DFT-PBEsol run on SnHgAg2Se2S2 (C2, no. 5) finished: energy of formation = -0.23 eV per atom
revPBE0 run on Cd2HgS3 (I-4m2, no. 119) finished: theoretical band gap = 2.17 eV
DFT-PBEsol run on Co4N (Pm-3m), +2% uniaxial strain along [111] finished: density of states within about 0.2 eV of the Fermi level = 1.323 states/eV per atom, spin polarisation near the Fermi level = -78.82 %, largest spin moment on one atom = 1.931 μB, energy relative to the unstrained cell = 2.878 meV/atom, uniaxial stress, positive in tension = 4.629 GPa [measured: Co4N (Pm-3m): ordered moment = 1.43 μB (film, for Co, 300 K, XMCD)]
HISS run on ordered TlHf0.5Zr0.5S2Cl (Pm, no. 6) finished: bulk modulus = 30 GPa
DFT-HSE06 run on ordered Sc0.2In0.6Ga0.2N (R3m, no. 160) finished: lowest optical phonon at the zone centre (negative if imaginary) = 57.02 cm⁻¹
MS1 run on Pb2MgSSe2 (P-3m1, no. 164) finished: mean electron mass = 0.27 electron masses
DD-r2SCANH run on zinc-blende BeS (F-43m, no. 216), under biaxial strain of -3% in the (001) plane finished: theoretical smallest direct gap = 7.345 eV
rVV10 run on Th3Te3H3IBr2 (Cm), on the lattice of Th3Se3H3IBr2 finished: lowest optical phonon at the zone centre (negative if imaginary) = 54.14 cm⁻¹
revTPSS run on AlSrO3 (Pm-3m, no. 221) finished: volume = 11.0 Å³ per atom
PET-OMat-S (machine-learned potential) run on CrB-type NbB, under biaxial strain of +1.5% in the (010) plane (remark: without LO-TO splitting) finished: top optical phonon = 561 cm⁻¹
DFT (LDA) run on PoGa2S4 (I4/m, no. 87) finished: bulk modulus = 26 GPa
DFT-PBEsol run on NiPt2Au9 (C2/m) finished: volume = 16.1 Å³ per atom
PET-OMAD-S (machine-learned potential) run on Ti3Ta3CN2 (P3m1, no. 156) (remark: without LO-TO splitting) finished: top optical phonon = 649 cm⁻¹
DFT-HSE06 run on GaAlSrB2O7 (R3, no. 146) finished: theoretical band gap = 6.11 eV
DFT-HSE06 run on ordered CdS0.6Se0.4 (I-4m2, no. 119), uniaxially strained by -1% along [001] finished: volume = 26.8 Å³ per atom
DFT-HSE06 run on ordered In0.5Ga0.5BP2 (Amm2, no. 38) (remark: doubtful) finished: theoretical band gap = 0.75 eV
DFT-r2SCAN run on Au3Na2KSbP (R3m, no. 160), under biaxial strain of +1.6% in the (0001) plane finished: lattice constant a = 5.978 Å, lattice constant c = 19.76 Å, density = 6.752 g/cm³, mean distance to the nearest neighbour = 2.745 Å, shortest distance from Sb to its first shell of neighbours = 2.703 Å, longest distance from Sb to its first shell of neighbours = 2.703 Å
PET-MAD-S 1.6+D3(BJ) (machine-learned potential) run on HfSn2O6 (P-31m) finished: lowest optical phonon at the zone centre (negative if imaginary) = 100.6 cm⁻¹
DFT (LDA) run on AlZn2Mo (P4/mmm, no. 123) finished: density of states within about 0.2 eV of the Fermi level = 0.678 states/eV per atom, mean Fermi velocity = 3.254 10⁵ m/s
PET-OMAD-S (machine-learned potential) run on Ag2Pd4La (I4/mmm, no. 139) finished: shear modulus (Hill average) = 32.07 GPa, Young's modulus (Hill average) = 88.34 GPa, elastic constant C11 = 150.0 GPa, elastic constant C12 = 118.7 GPa, elastic constant C13 = 89.35 GPa, elastic constant C33 = 186.8 GPa
AM05 run on InAsSSe3 (P1, no. 1) finished: volume = 28.8 Å³ per atom
DFT-r2SCAN run on Ag10InSn (C2/m) finished: lowest optical phonon at the zone centre (negative if imaginary) = 50.41 cm⁻¹
DFT-r2SCAN run on PbCo2LaSi (I4mm, no. 107) (remark: without LO-TO splitting) finished: top optical phonon = 395 cm⁻¹
DFT-PBEsol run on Ga3La2Y (P4/mmm, no. 123) finished: energy of formation = -0.60 eV per atom